DFT results

Task: estimate the DFT (PBEsol) result for MgZn3F8 (Immm).
Answer: static dielectric constant 7

Task: estimate the DFT (PBEsol) result for the (010) Bi₃SbSe₂Te₄ surface (Cm) (4.3 Å thick).
Answer: ionization energy 4.8 eV

Q: What does WC give for the (0001) Cd₂SrP₂ surface (P3̄m1) (7.3 Å thick)?
A: The EA is 3.7 eV.

Q: What does r2SCAN meta-GGA give for S substituting for N (site 4 of 4) in In3Al2GaN6 (Cm) (1 in 24) (remark: doubtful: it includes the strain energy of another functional's geometry)?
A: The substitution energy E_sub is 1.5 eV.

Task: estimate the DFT (PBE) result for Hf3ZrMn8 (P3m1) (remark: doubtful: it includes the strain energy of another functional's geometry).
Answer: excess enthalpy over a mechanical mixture of P63/mmc ZrMn₂ and P63/mmc HfMn₂ 0.203 meV atom⁻¹

Q: What does PBE+D3(BJ) give for a two-dimensional structure of Bi₅SbTe₉ (Cm) (thickness of 2 layers)?
A: The energy of cleavage is 0.4 J/m2.

Q: What does HSE06@PBE give for the Ga_{Al} defect in AlInO₃ (R3c) (1 of 8 replaced)?
A: The calculated widest band gap in the vicinity of the Fermi level is 3.979 eV and the calculated energy of the lowest unoccupied state relative to the highest occupied state is 3.979 eV.

Q: What does r2SCAN meta-GGA give for the (001) lithium scandate surface (P4₁2₁2) (9.9 Å thick)?
A: The EA is 1.3 eV.

Task: estimate the r2SCAN meta-GGA result for the (111) B32 ZnLi surface (7.1 Å thick).
Answer: WF 2.9 eV

Task: estimate the DFT (PBEsol) result for the neutral Si_{Ge} defect (site 2 of 3) in Si₃Ge₃N₈ (Pm) (28-site supercell).
Answer: calculated widest band gap in the vicinity of the Fermi level 3.067 eV and calculated energy of the lowest unoccupied state relative to the highest occupied state 3.067 eV

Task: estimate the DFT (PBEsol) result for the neutral C_{Si} defect in HfSiC₂ (R3m) (28-atom host supercell, chemical potentials taken from the elemental phases).
Answer: ΔEf 5.1 eV

Q: What does HSE06 hybrid DFT give for the (112̄0) AgScS₂ surface (R3m) (3.7 Å thick)?
A: The ionization energy is 6.4 eV.

Q: What does DFT (PBEsol) give for m-zirconia?
A: The mean atomic volume is 12 Å³/atom.
Measurements on it find a volume of 11.74 Å³/atom (diffraction).

Task: estimate the DFT (PBE) result for the (100) NiRuGe₂ surface (Pmn2₁) (7.9 Å thick).
Answer: calculated energy band gap 0.0 eV

Task: estimate the DFT (PBE) result for a neutral K vacancy in KMgAs (P4/nmm) (24-atom cell, from the pure elements).
Answer: ΔEf 1.7 eV

Task: estimate the r2SCAN+D3(BJ) result for Lu₂SO₂ (Ima2).
Answer: hole effective mass (harmonic mean over directions) 1.721 mₑ

Q: What does DFT (PBEsol) give for W2MoSi6 (C222)?
A: The bulk modulus B0 is 231 GPa.

Q: What does DFT (PBE) give for the Al_{Sn} defect in tin disulfide (I4₁/amd) (1 of 8 replaced)?
A: The substitution energy E_sub is -0.4 eV.

Q: What does revPBE+D3(BJ) give for the neutral S_{P} defect in ZnPS₃ (C2/m) (30-site supercell) (remark: doubtful: the moment doesn't fit the electron count, so bands are partly filled on this k-mesh)?
A: The net spin magnetisation per cell is 0.778 Bohr magnetons and the largest single-site spin moment (m_max) is 0.189 Bohr magnetons.

Q: What does SevenNet-0 (machine-learned potential) give for the neutral V_{Sn} defect (next to 6 Pt) in Sn₂CuPt (P6̄m2) (32-atom host supercell, chemical potentials taken from the elemental phases)?
A: The ΔEf is 2.1 eV.

Task: estimate the HSE06@PBE result for the (100) LiCsBr₂ surface (P4/nmm) (13.1 Å thick).
Answer: ionization energy 6.8 eV

Task: estimate the DFT (PBE) result for D023 HfAl3 (I4/mmm).
Answer: DOS within ~0.2 eV of EF 0.274 states/eV per atom

Q: What does LDA (VWN) give for a (010)-oriented film of WTaSi₄ (~8 Å thick ({001} of the parent tetragonal lattice)) (remark: doubtful)?
A: The DOS within ~0.2 eV of EF is 0.397 states/eV per atom.

Task: estimate the PBE+D3(BJ) result for indium monoselenide (R3m).
Answer: mean atomic volume 29 Å³/atom